Computed values

GGA-PBEsol predicts that orthorhombic CrB4 [Immm] (under biaxial strain of +3% in the (010) plane) has a mean atomic volume of 7.7 Å³/atom. In the lab, unstrained CrB4 (Immm) shows a volume of 7.48 Å³/atom (293 K, diffraction).

GGA-PBE predicts that tetragonal TbRhSi3 [I4mm] (under biaxial strain of -0.75% in the (001) plane) has a mean atomic volume of 17.0 Å³/atom.

MACE-MPA-0+D3(BJ) (machine-learned potential) predicts that hexagonal BiTeCl [P63mc] (under uniaxial strain of -0.75% in the [0001] direction) has a mean atomic volume of 32.5 Å³/atom.

GGA-PBE predicts that monoclinic Zr2N2O [P21/m] (under biaxial strain of -1.5% in the (001) plane) has a mean atomic volume of 12.7 Å³/atom.